Calculated properties

formula	space group	system	experimental value	method	remark	result
Ca2SiO4	I4/mmm	at 16 GPa	Ca2SiO4 (P21/c) at ambient pressure: volume = 12.32 Å³/atom (diffraction)	PET-MAD-S 1.6 (machine-learned potential)	-	volume per atom 10 Å³ per atom
CuAlTe<sub>2</sub> (copper aluminum ditelluride)	P4<sub>2</sub>/m	-	-	PBEsol+D3	-	m<sub>e</sub>* 0.57 m0
BiInNa<sub>2</sub>I<sub>6</sub>	R3	biaxial ε<sub>∥</sub> = +1%, (0001) plane	-	r2SCAN	doubtful: the result may have an error that comes from the set-up or the analysis	m<sub>e</sub>* 0.66 m0
RuPt4NiSi4	Amm2	-0.5% uniaxial strain along [100]	-	HSE06	-	N(E) within ~0.2 eV of E<sub>F</sub> 0.329 states/eV per atom
Pb<sub>3</sub>SiC	Ima2	-	-	LDA	doubtful: it includes the strain energy of another functional's geometry	heat of formation 0.5 eV/atom
NiAs-type SnIr	-	at 6 GPa	-	r2SCAN	-	relative change in volume ΔV/V<sub>0</sub> -3.197 %
SnPAs2	R3m	-	-	HISS	-	calculated E<sub>gap</sub> 0.0 eV
Li<sub>14</sub>P<sub>2</sub>N<sub>6</sub>O<sub>3</sub>	P-3	biaxial ε<sub>∥</sub> = +2.4%, (0001) plane	-	r2SCAN	doubtful	directionally averaged hole effective mass (harmonic mean) 2.656 m0
TaZr<sub>3</sub>C<sub>2</sub>N<sub>2</sub>	R-3m	-	-	PBEsol	-	N(E) within ~0.2 eV of E<sub>F</sub> 0.293 states/eV per atom
PdPtSi<sub>2</sub>	P2<sub>1</sub>/m	biaxial ε<sub>∥</sub> = -3%, (100) plane	-	r2SCAN	-	longest Pd bond length in the first coordination shell 2.962 angstrom; (100) out-of-plane strain 3.356 %
Pb<sub>4</sub>P<sub>5</sub>N<sub>3</sub>	R3	-	-	PBEsol	-	N(E) within ~0.4 eV of E<sub>F</sub> 0.337 states/eV per atom
fergusonite lanthanum niobate	-	[100], [010] shear strain component = +2.25%	unstrained LaNbO4 (monoclinic fergusonite, C2/c): band gap = 4.35 eV (powder, UV-vis diffuse reflectance)	HSE06	-	calculated E<sub>gap</sub> 5.5 eV
Sn<sub>6</sub>Se<sub>5</sub>Te	P-3m1	-	-	PET-MAD-S 1.6 (machine-learned potential)	-	heat of formation -0.4 eV/atom
Al<sub>2</sub>Ag<sub>2</sub>Sr	P4/nmm	-	-	PET-MAD-S 1.6 (machine-learned potential)	-	heat of formation -0.3 eV/atom
KNbO3	Amm2	+1.5% shear strain between [001] and [100]	-	r²SCAN-L	doubtful: the cells may differ in a second way, such as a distortion that only some of them made, so their differences needn't come from the stated change	m<sub>e</sub>* 0.58 m0
GaAl2PAs2	Imm2	-1% biaxial strain in the (100) plane	-	PBE0@PBE	-	calculated E<sub>gap</sub> 2.6 eV
PdPt<sub>2</sub>TeSe<sub>5</sub>	Cm	-	-	PBEsol+SOC	doubtful	N(E) within ~0.2 eV of E<sub>F</sub> 0.315 states/eV per atom
Sn<sub>3</sub>In	I-42d	-	-	r2SCAN	-	volume per atom 27 Å³ per atom
ZnCd<sub>5</sub>S<sub>4</sub>Te<sub>2</sub>	P3m1	-	-	r2SCAN	-	C<sub>33</sub> 93.05 GPa; C<sub>44</sub> 12.96 GPa; Poisson's ratio ν<sub>H</sub> in the Hill approximation 0.365; longitudinal sound velocity v<sub>l</sub> (polycrystalline) 3.795 km/s; transverse sound velocity v<sub>t</sub> of the polycrystalline aggregate 1.748 km/s; Debye temperature Θ<sub>D</sub> from the average sound velocity 194.7 K
AlAg<sub>2</sub>NaBr<sub>6</sub>	Fm-3m	-	-	HSE06	-	volume per atom 29 Å³ per atom
TlCoCl<sub>3</sub> (thallium cobalt trichloride)	P6<sub>3</sub>/mmc	90° magnetic spiral	-	PBEsol	-	largest on-site spin moment 2.346 μB; energy referenced to the solution from a parallel initial spin alignment 46.82 meV per Co atom
SrBiFeTiO6	R3	-	-	r2SCAN	not the ground state	heat of formation -2.4 eV/atom
AuRuZr<sub>4</sub>	P4/mmm	-	-	PET-OMat-S (machine-learned potential)	-	bulk modulus 122 GPa
Co<sub>7</sub>Cu<sub>5</sub>	P3m1	with the lattice vectors of Ru<sub>5</sub>Co<sub>7</sub>	-	PBEsol	-	N(E) within ~0.4 eV of E<sub>F</sub> 0.922 states/eV per atom; spin polarization P close to the Fermi level -62.24 %; largest on-site spin moment 1.804 μB